1. monoclinic Sn₂ZnCdNa₄ in C2/m: PBEsol enthalpy of formation -0.2 eV atom⁻¹
2. rhombohedral GaIn₃N₄ in R3̄m: PET-OMat-S+D3(BJ) (machine-learned potential) cell volume per atom 12 A^3/atom
3. Rb2InBiI6 in R3: LDA (remark: doubtful: it includes the strain energy of another functional's geometry) enthalpy of formation -1.1 eV atom⁻¹
4. orthorhombic InAu in Pnma, +3.6% axial strain in the [100] direction: rMS-RPBEl DOS near EF (about ±0.2 eV) 0.310 states/eV per atom
5. tetragonal BaLaO₂Br in I4mm: RS-DDH calculated energy band gap 5.2 eV
6. monoclinic AlPd₂Ni₃ in C2/m: LDA DOS near EF (about ±0.2 eV) 1.109 states/eV per atom
7. rhombohedral In₂Zr₅C₃ in R3̄m: PET-OMAD-S (machine-learned potential) C44 76.50 GPa, Poisson's ratio (Voigt–Reuss–Hill average) 0.222, longitudinal sound velocity vl (polycrystalline) 5.741 km/s, transverse sound velocity vt of the polycrystalline aggregate 3.431 km/s, Debye temperature from elastic constants 440.5 K
8. cubic PbCo₄Fe₈Ge₃ in P4̄3m: r2SCAN B0 162 GPa
9. W6Si3C2N in P2, +0.5% biaxial strain in the (001) plane: HSE06 cell volume per atom 13 A^3/atom
10. 3R-tungsten disulphide in R3m: HSE06+D3 cell volume per atom 18 A^3/atom [experiment: volume = 17.74 Å³/atom (diffraction)]
11. trigonal Nb₃TiGe₂Sn₂ in P3m1: HISS DOS near EF (about ±0.2 eV) 0.369 states/eV per atom
12. monoclinic Ti₂CrTe₄ in C2/m, parallel spins: HSE06 magnetization M 0.3 μ_B/atom
13. trigonal In₆P₄AsSb in P3m1, -3% equibiaxial strain in (0001), other strain components zero: PBEsol+D3(BJ) calculated energy band gap 0.0 eV
14. hexagonal In₆CuSb₂ in P6̄2c: PET-OMAD-S (machine-learned potential) cell volume per atom 25 A^3/atom
15. rhombohedral AgK₄RbAs₂ in R3̄m: LAK (remark: doubtful) hole effective mass mh* harmonically averaged over directions 1.120 m_0
16. fluorite calcium fluoride, +3% equibiaxial strain in (110), other strain components zero: r2SCAN average electron effective mass 0.56 m_0
17. trigonal Al₂InNAs₂ in P3m1: r2SCAN density ρ 4.597 g/cm3, mean nearest-neighbor separation 2.260 Å, unit-cell parameter a 3.799 Å, c-axis lattice parameter 19.23 Å, average distance from the Al site to its first coordination shell 2.288 Å
18. triclinic SnTeS₄ in P1̄, +1% equibiaxial strain in (100), other strain components zero: revM11 calculated energy band gap 6.1 eV
19. tetragonal lead monoxide, +2% strain along [100], no Poisson relaxation: r2SCAN+rVV10 average electron effective mass 0.33 m_0
20. NaO2Cl in Cmcm: PBEsol hole effective mass mh* harmonically averaged over directions 2.051 m_0, G_Hill 9.66 GPa, isotropic Young's modulus in the Voigt–Reuss–Hill (VRH) scheme 25.26 GPa, Poisson's ratio (Voigt–Reuss–Hill average) 0.308, longitudinal sound velocity vl (polycrystalline) 3.709 km/s
21. hexagonal SnSc₃P₂ in P6₃/mmc: r2SCAN enthalpy of formation -1.4 eV atom⁻¹
22. triclinic C₁₄H₁₂N₂O₄ in P1̄: r2SCAN+D3(BJ) (remark: doubtful: the cell may not be fully relaxed) calculated minimum direct band gap 3.182 eV
23. triclinic InAlCo₂O₈ in P1̄, spin-polarized, FM: r2SCAN enthalpy of formation -1.5 eV atom⁻¹
24. GeSnS2Te2 in P-3m1: r2SCAN+D3(BJ) enthalpy of formation -0.2 eV atom⁻¹
25. monoclinic SnAg₂BaSe₄ in P2: MACE-MPA-0 (machine-learned potential) cell volume per atom 28 A^3/atom [experiment: SnAg2BaSe4 (I222): volume = 27.81 Å³/atom (298 K, diffraction)]
26. orthorhombic V₂ZrN in Cmmm: r2SCAN unit-cell parameter a 4.578 Å, b-axis lattice constant 8.034 Å, c-axis lattice parameter 2.912 Å, density ρ 6.424 g/cm3, mean nearest-neighbor separation 2.072 Å, d_min(Zr–first shell) 2.289 Å
27. rhombohedral CdPb₃Te₄ in R3̄m, biaxially strained by -2.4% in the (0001) plane: r2SCAN hole effective mass mh* harmonically averaged over directions 0.255 m_0, total energy per atom referenced to zero strain 8.156 meV/atom, average in-plane normal stress (+ tensile, − compressive) -1.677 GPa
28. tetragonal Sn₃NiEu in I4mm, biaxially strained by +1.6% in the (001) plane: PBEsol DOS near EF (about ±0.2 eV) 0.675 states/eV per atom, DOS spin polarization near EF 45.98 %, largest local spin magnetic moment μ_spin 6.567 μ_B, total energy per atom referenced to zero strain 4.047 meV/atom, average in-plane normal stress (+ tensile, − compressive) 1.711 GPa
29. MgZnLa2In2 in Immm: PBEsol Debye temperature from elastic constants 217.3 K
30. orthorhombic Ta₂Zr₃Hf₃N₂ in Fmmm: PBEsol Debye temperature from elastic constants 369.3 K
31. rhombohedral CdUO₄: r2SCAN (remark: doubtful) average electron effective mass 3.55 m_0
32. monoclinic Pb₂GeTe₄ in P2₁/m: PBEsol lowest Γ-point phonon frequency excluding acoustic modes (imaginary reported as negative) -50.77 cm^-1